{"formula": "Hg2CdS3", "sg": "Cmc21", "xc": "r²SCAN+rVV10", "remark": "without LO-TO splitting", "highest zone-center phonon [cm-1]": 295}
{"formula": "NbO(PO4)", "sg": "P4/n", "xc": "DFT-r2SCAN", "remark": "without LO-TO splitting", "highest zone-center phonon [cm-1]": 1171}
{"formula": "Ba2SeS", "sg": "R-3m", "xc": "r²SCAN+rVV10", "remark": "without LO-TO splitting", "highest zone-center phonon [cm-1]": 194}
{"formula": "AgGaTe2", "sg": "P21/c", "xc": "r²SCAN+rVV10", "remark": "without LO-TO splitting", "highest zone-center phonon [cm-1]": 228}
{"formula": "TiCuSi", "sg": "Pnma", "xc": "DFT-r2SCAN", "remark": "without LO-TO splitting", "highest zone-center phonon [cm-1]": 404}
{"formula": "Rb2Si2S5", "sg": "C2/c", "xc": "r²SCAN+rVV10", "remark": "without LO-TO splitting", "highest zone-center phonon [cm-1]": 643}
{"formula": "Bi4Te3Se3", "sg": "Cm", "xc": "r²SCAN+rVV10", "remark": "without LO-TO splitting", "highest zone-center phonon [cm-1]": 164, "experimental value": "Bi2Se1.5Te1.5 (alloy, R-3m): highest zone-centre phonon = 161 cm⁻¹ (Raman)"}
{"formula": "Er2SiO4Se", "sg": "Pbcm", "xc": "DFT-r2SCAN", "remark": "without LO-TO splitting", "highest zone-center phonon [cm-1]": 983}
{"formula": "GeTe2", "sg": "I-42d", "xc": "r²SCAN+rVV10", "remark": "without LO-TO splitting", "highest zone-center phonon [cm-1]": 238}
{"formula": "LaMoO4", "sg": "P4/nbm", "xc": "r²SCAN+U", "remark": "without LO-TO splitting", "highest zone-center phonon [cm-1]": 789}
{"formula": "Mn3Fe", "sg": "Pmmm", "xc": "DFT-r2SCAN", "remark": "has imaginary modes; without LO-TO splitting", "highest zone-center phonon [cm-1]": 259}
{"formula": "SrAu2SiSe4", "sg": "I222", "xc": "r²SCAN+rVV10", "remark": "without LO-TO splitting", "highest zone-center phonon [cm-1]": 413}